Calculated properties

Compound  Symmetry  System  measured  Theory  Remark  Result
Zn9Co2K  P6/mmm, hexagonal  at 6 gigapascals  -  r2SCAN  -  electronic density of states near the Fermi level (within about 0.4 eV) 0.607 states/eV per atom
ordered HfW0.5Mo1.5N3  P3m1, trigonal  [0001] axis strained by +1.6%, remaining dimensions unchanged  -  PBEsol  -  electronic density of states near the Fermi level (within about 0.4 eV) 0.396 states/eV per atom; E_strain 5.994 meV per atom; uniaxial normal stress (compression negative) 11.57 GPa
Co3RuSi8  R-3m, rhombohedral  +1.2% equibiaxial strain in (0001)  -  r2SCAN  -  electronic density of states near the Fermi level (within about 0.4 eV) 0.346 states/eV per atom; E_strain 3.871 meV per atom; mean in-plane stress σ∥ (positive = tensile) 3.767 GPa
ordered FeSn0.25Ge1.75  Amm2, orthorhombic  -1% equibiaxial strain in (100)  -  PBE  -  electronic density of states near the Fermi level (within about 0.4 eV) 0.557 states/eV per atom; spin polarization around the Fermi energy -30.34 %; maximum spin magnetic moment on a single atom 1.210 μ_B
manganese  Fmmm, orthorhombic  at 5 gigapascals  Mn (I-43m) at ambient pressure: ordered moment 0.6 μB (for Mn)  PBE  -  electronic density of states near the Fermi level (within about 0.4 eV) 1.648 states/eV per atom; maximum spin magnetic moment on a single atom 1.326 μ_B
VNbN2  P-6, hexagonal  -3% equibiaxial strain in (0001)  -  PBE  -  electronic density of states near the Fermi level (within about 0.4 eV) 0.144 states/eV per atom
W2Hf3Si3  P63/mcm, hexagonal  -  -  optB88-vdW  -  electronic density of states near the Fermi level (within about 0.4 eV) 0.499 states/eV per atom
Co3Ni2Si10  C2/m  -  -  PBE  -  electronic density of states near the Fermi level (within about 0.4 eV) 0.225 states/eV per atom
Pt3ZrSe8  C2/m, monoclinic  uniaxial strain ∥ [001]: +3%  -  PBE+D3(BJ)  -  electronic density of states near the Fermi level (within about 0.4 eV) 0.269 states/eV per atom; E_strain 4.726 meV per atom; uniaxial normal stress (compression negative) 2.339 GPa
Sc5NiSb3  P63/mcm  -  -  LAK  -  electronic density of states near the Fermi level (within about 0.4 eV) 0.844 states/eV per atom
NiTiSi4  P2/c, monoclinic  at 2.5 gigapascals  -  PBEsol  -  electronic density of states near the Fermi level (within about 0.4 eV) 0.345 states/eV per atom
Ru5Ni3Ge4  Pmm2  on the lattice of Co5Ni3Ge4  -  PBEsol  -  electronic density of states near the Fermi level (within about 0.4 eV) 0.799 states/eV per atom
TaCrN2  P4/mmm, tetragonal  spin polarization neglected  -  PBE  -  electronic density of states near the Fermi level (within about 0.4 eV) 1.018 states/eV per atom; E − E(FM start) 501.1 meV per Cr atom
TaRu3O8  Cmmm  -  -  WC  -  electronic density of states near the Fermi level (within about 0.4 eV) 0.594 states/eV per atom
Co6ZrGe3Si3  P-6m2, hexagonal  +2% equibiaxial strain in (0001)  -  r2SCAN  doubtful: the average over energy may be far from the value at the Fermi level itself, and can even change the other way  electronic density of states near the Fermi level (within about 0.4 eV) 0.549 states/eV per atom
nickel oxide  -  ultrathin sheet, lattice parameters set to SnO values  -  PBEsol  -  electronic density of states near the Fermi level (within about 0.4 eV) 1.055 states/eV per atom; spin polarization around the Fermi energy -30.39 %; maximum spin magnetic moment on a single atom 0.568 μ_B